FeZrCl6 (P-31c): calculated and measured properties

### Volume
| source | value | notes |
|---|---|---|
| measured | 25.20 Å³/atom | diffraction |
| PBE | 30 Å³/atom | calculated |
| r²SCAN+U | 26.81 Å³/atom | calculated |
| r²SCAN+rVV10 | 24.48 Å³/atom | calculated |
| r²SCAN+U+rVV10 | 25.02 Å³/atom | calculated |